Simulation summary

1. Ir2SbAsSe2 in P21, -2.25% uniaxial strain along [001], other dimensions held: DFT-r2SCAN (remark: without LO-TO splitting) highest Γ-point phonon frequency 272 cm⁻¹
2. Mg₄HgSSe₄ in R3m: DFT-HSE06 (remark: without LO-TO splitting) highest Γ-point phonon frequency 368 cm⁻¹
3. CdSnZn₂Te₄ in I4̄: PBEsol+D3(BJ) enthalpy of formation -0.1 eV atom⁻¹
4. CsNaHgTe₂ in I4̄m2: DFT-PBEsol enthalpy of formation -0.7 eV atom⁻¹
5. Au₄SnGe₃As₄ in P1: rev-vdW-DF2 (remark: doubtful: it includes the strain energy of another functional's geometry) ΔH_mix relative to AuSnAs (C2) and AuGeAs (C2) 8.459 meV/atom
6. TaNbMn in Imma: DFT-PBEsol (remark: without LO-TO splitting) highest Γ-point phonon frequency 369 cm⁻¹
7. B₄P₃Sb in Amm2, +1.5% strain along the [100] axis, no transverse cell relaxation: DFT-PBEsol calculated bandgap 0.5 eV
8. Bi₄Se₃O₄ in Amm2: DFT-r2SCAN (remark: doubtful) directional harmonic mean hole mass ⟨1/m_h*⟩⁻¹ 0.461 m₀
9. HgZnSe₂ in P4̄m2, P = 1.5 GPa: DFT-PBEsol (remark: without LO-TO splitting) highest Γ-point phonon frequency 216 cm⁻¹
10. α-As₂Se₃, ε_biax = +2.25% in the (010) plane: HSE12 calculated bandgap 2.4 eV; vs observed: As2Se3 (P21/c): band gap 1.99 eV (an indirect gap, at 10 K, by electroabsorption, on a single crystal)
11. Hg2Mg4SeTe5 in P3m1: SOGGA (remark: without LO-TO splitting) highest Γ-point phonon frequency 295 cm⁻¹
12. Y₂GaSi₂ in P4/mbm: DFT-HSE06 calculated bandgap 0.0 eV
13. Tl₂HSBr in P2₁/m: DFT-r2SCAN calculated E_g^dir 2.222 eV
14. Ti3TaZn2 in P-3m1: DFT-r2SCAN c-axis resistivity scaling figure of merit (ρ_0λ) 10.26 10⁻¹⁶ Ω m²
15. CsAu3Te2 in P-3m1: DFT-HSE06 cell volume per atom 39 A^3/atom
16. Pt2Ga2Al in P-3m1: DFT (LDA) density of states N(E) averaged over approximately E_F ± 0.2 eV 0.202 states/eV per atom